Calculated properties

We ran DFT-PBEsol on InAl2As3 in Imm2, orthorhombic (+2% uniaxial strain along [001]) (remark: without LO-TO splitting) and found that its highest phonon wavenumber at q = 0 (without LO–TO splitting) is 348 cm⁻¹.
We ran OFR2 on V4CoNi4 in I4/mmm, tetragonal and found that its DOS within ~0.2 eV of EF is 1.354 states/eV per atom.
When Fe3Pt2PdNi6 in Pmm2, orthorhombic is calculated with EAM (force field), the arithmetic mean of the Voigt and Reuss shear moduli is 54.66 GPa, the Hill Young's modulus EH is 147.9 GPa, the Poisson's ratio (Voigt–Reuss–Hill average) is 0.353, the longitudinal sound velocity vl (polycrystalline) is 4.507 km s⁻¹, the polycrystalline shear wave velocity is 2.149 km s⁻¹ and the Debye temperature from elastic constants is 315.4 K.
We ran DFT (LDA) on NbWSi3C5 in P3m1 (remark: doubtful: it includes the strain energy of another functional's geometry) and found that its formation energy per atom is 0.06 eV atom⁻¹.
We ran SCAN on ordered GeCdS0.5Te1.5 in P4/mmm, tetragonal and found that its DOS within ~0.2 eV of EF is 0.199 states/eV per atom.
We ran DFT-PBEsol on an atomically thin sheet of chromium diselenide (remark: not the ground state) and found that its average nearest-neighbor distance is 2.454 Å, its thickness between the outermost atoms is 2.969 Å, its cell parameter a is 3.384 Å and its average distance from the Se site to its 3 nearest neighbors is 2.454 Å.
We ran DFT-PBEsol on Sc4AsS4 in C2/m, monoclinic and found that its compression modulus is 74 GPa.
When In2PdAu3Sn3 in P3m1 is calculated with DFT (LDA) (remark: doubtful: it includes the strain energy of another functional's geometry), the formation energy per atom is -0.20 eV atom⁻¹.
We ran DFT-HSE06 on BaSrAgBi in F-43m, cubic (+2% biaxial strain in the (111) plane) and found that its average volume per atom is 36.3 Å³ per atom.
We ran DFT-PBEsol on Mn2Pd3Au3 in Pmmm and found that its cell parameter a is 3.963 Å, its b lattice parameter is 3.993 Å, its lattice parameter c is 7.718 Å, its ρ_calc is 13.87 g cm⁻³ and its average nearest-neighbor distance is 2.747 Å.
We ran Stillinger-Weber (force field) on Cd2Hg4S3Se3 in P3m1, trigonal and found that its compression modulus is 59 GPa.
When Mn2TiS4 in Cm, monoclinic (+0.8% biaxial strain in the (001) plane) is calculated with DFT-PBEsol, the average volume per atom is 14.3 Å³ per atom.
We ran DFT-PBEsol on Sr2Pt4Si3 in I-4m2, tetragonal (-2% biaxial strain in the (100) plane) and found that its DOS within ~0.2 eV of EF is 0.589 states/eV per atom, its E(ε) − E(0) is 8.233 meV per atom and its average in-plane normal stress (+ tensile, − compressive) is -3.486 GPa.
When Mo3VSe8 in Imm2, orthorhombic is calculated with DFT (LDA), the DOS within ~0.4 eV of EF is 0.365 states/eV per atom.
When RbCuC2 in P4_2/mmc, tetragonal is calculated with DFT-r2SCAN, the electron band mass is 0.43 m_0.
We ran MACE-MPA-0 (machine-learned potential) on Mg4CdHgS6 in P1, triclinic and found that its minimum optical phonon frequency ω_min at the Γ point (imaginary modes negative) is 41.01 cm⁻¹.
When MgZn5S5Se in P3m1, trigonal is calculated with DFT-PBEsol, the computed smallest valence-to-conduction band gap at the same k-point is 1.566 eV.
We ran r²SCAN+D3(BJ) on FeCl2F6 in R-3, rhombohedral (on the lattice of OsCl2F6) and found that its computed band gap is 0.00 eV.
We ran DFT (LDA) on ordered CaS0.8Se0.2 in C2/m, monoclinic (remark: doubtful: it includes the strain energy of another functional's geometry) and found that its formation energy per atom is -2.44 eV atom⁻¹.
We ran PET-OMAD-S+D3(BJ) (machine-learned potential) on bismuthinite (Bi2S3) in Pnma and found that its average volume per atom is 22.9 Å³ per atom. Experiment gives it a volume of 25.11 Å³/atom (diffraction).
We ran DFT-PBEsol on AuBiS in P1 and found that its arithmetic mean of the Voigt and Reuss shear moduli is 6.96 GPa, its Hill Young's modulus EH is 19.58 GPa, its Poisson's ratio (Voigt–Reuss–Hill average) is 0.406, its longitudinal sound velocity vl (polycrystalline) is 2.166 km s⁻¹, its polycrystalline shear wave velocity is 0.860 km s⁻¹ and its Debye temperature from elastic constants is 98.22 K.
We ran DFT-PBEsol on MoRuGe in P-6m2, hexagonal and found that its compression modulus is 255 GPa.
When ordered ScAgTe1.75Se0.25 in R3m, rhombohedral is calculated with evGW0@PBEsol, the computed band gap is 1.27 eV.
We ran DFT-PBEsol on Mg3Cd3S4Se2 in P3m1, trigonal and found that its formation energy per atom is -0.96 eV atom⁻¹.
We ran N12 on TaW2Ge in Ama2 and found that its average volume per atom is 15.6 Å³ per atom.
We ran PBEsol0 on Ba2TiSnO6 in P4/mmm, tetragonal (+1.8% shear strain between [001] and [110]) and found that its computed smallest valence-to-conduction band gap at the same k-point is 5.197 eV.
We ran rVV10 on FeV2TeS5 in Cm, monoclinic and found that its average volume per atom is 19.2 Å³ per atom.
When Mg4Zn3O7 in R-3m, rhombohedral (at 8 GPa) is calculated with DFT (LDA), the computed smallest valence-to-conduction band gap at the same k-point is 2.677 eV.
We ran WC on HfAgZn2 in Fm-3m, cubic and found that its minimum optical phonon frequency ω_min at the Γ point (imaginary modes negative) is 113.4 cm⁻¹, its spectral reflectance at 589 nm is 47.73 %, its n at 589 nm is 2.798, its extinction coefficient k at 589 nm is 2.644, its n at 193 nm is 1.563 and its extinction coefficient k at 193 nm is 2.336.
When PtRu8 in I4/mmm, tetragonal is calculated with PET-OMat-S (machine-learned potential), the minimum optical phonon frequency ω_min at the Γ point (imaginary modes negative) is 121.8 cm⁻¹.
When ordered PbCdS1.5Se0.5 in P4/mmm, tetragonal is calculated with MACE-MPA-0 (machine-learned potential), the compression modulus is 52 GPa.
We ran TM on TiCu2Al in Fm-3m, cubic (-2.4% biaxial strain in the (111) plane) and found that its DOS within ~0.2 eV of EF is 0.408 states/eV per atom and its mean Fermi velocity ⟨vF⟩ is 5.119 10⁵ m/s.